DFT results

Within PBE, the (001) surface of NdRh2Ge2 (I4/mmm) is found to have a ΔE$_{ads}$ of C* (GGA-PBE) of 3.46 eV. rock salt LuSe was studied in PBE, where its V/N equals 22.4 Å³/atom. Experiment gives LuSe (Fm-3m) a volume of 21.67 Å³/atom (diffraction). Within LDA, NbN on nitride planes Al·Al·Al·Al·Al·Al·Al·Al·Al·Al·Al·Ga·Ga on GaN at −1% strain, In in channel plane 2 (remark: planes in order from the GaN) is found to have a sheet density of 33.2 10¹²/cm², an average barrier height of 1.80 eV, a smallest buckling of any nitride plane of 0.56 Å, a 2DEG depth of 3.40 Å and an energy difference between subbands of 0.977 eV. KSiCN$_{3}$ (Pca2$_{1}$) was studied in r2SCAN, where its ΔE$_{f}$ equals -0.70 eV per atom. Within effective-mass theory with HSE06 parameters and dopant level, GaP:Mg ([Mg] = 4×10¹⁶ cm⁻³, ε = −0.4%) (remark: the next with an even envelope) is found to have a splitting ΔE to the next level of 16.0 meV. TiCu$_{2}$F$_{6}$ (P$\bar{3}$1m) was studied in r²SCAN+rVV10, averaged at 300 K, where its avg. m$_{h}$* equals 14.93 m_e. Within r2SCAN, IrRh$_{3}$Ba$_{2}$P$_{4}$ (P$\bar{4}$m2) is found to have a calculated energy band gap of 0.00 eV. A15 Nb3Si (Pm-3n) was studied in r2SCAN, where its total magnetic moment per atom equals 0.00 Bohr magnetons per atom.